Calculated properties

| formula | space group | system | functional | volume [Å³ per atom] | observed |
|---|---|---|---|---|---|
| ScFe3Co8Ga4 | R-3m, No. 166 | - | PBE | 12.1 | - |
| Zn2SSe | P3m1 | at 2 GPa | Stillinger-Weber (force field) | 20.9 | - |
| TiRuNi2Si8 | Cmmm, No. 65 | at 4 GPa | PET-OMAD-S (machine-learned potential) | 13.7 | - |
| CdHgSeTe | P3m1, No. 156 | - | PET-MAD-S 1.6 (machine-learned potential) | 32.4 | - |
| ordered Cd0.5Zn0.5Se | R3m, No. 160 | - | r2SCAN+D3(BJ)-ATM | 25.4 | - |
| Cd2HgS3 | P3m1, No. 156 | - | Stillinger-Weber (force field) | 24.9 | - |
| TaVSe5 | I4mm | at 8 GPa | PBEsol | 22.0 | - |
| Ge2Sb2Te5 | P1 | - | PBEsol | 30.0 | - |
| ordered Ge0.25Si0.75 | R3m, No. 160 | -2.4% isotropic strain within the (0001) plane | GFN1-xTB (tight binding) | 21.8 | - |
| TaNbCN | P3m1, No. 156 | +2.4% isotropic strain within the (0001) plane | PET-MAD-S 1.6 (machine-learned potential) | 11.3 | - |
| copper(I) sulfide (Cu2S) | Pn-3m, No. 224 | -3% isotropic strain within the (001) plane | MACE-MPA-0 (machine-learned potential) | 20.3 | unstrained Cu2S (P43212): volume = 15.02 Å³/atom (diffraction) |
| RbAg2I3 | Cmcm, No. 63 | - | SevenNet-0 (machine-learned potential) | 41.5 | - |
| In3GaSbAs3 | Pmm2, No. 25 | -1% isotropic strain within the (001) plane | PET-OMat-S+D3(BJ) (machine-learned potential) | 28.4 | - |
| In2Ga3AlN6 | Cm, No. 8 | +0.75% isotropic strain within the (100) plane | MACE-MPA-0 (machine-learned potential) | 13.0 | - |
| Sn4WS2Se8 | P3m1, No. 156 | - | rev-vdW-DF2 | 24.5 | - |
| ordered InP0.2As0.8 | I-4m2, No. 119 | - | r2SCAN | 27.9 | - |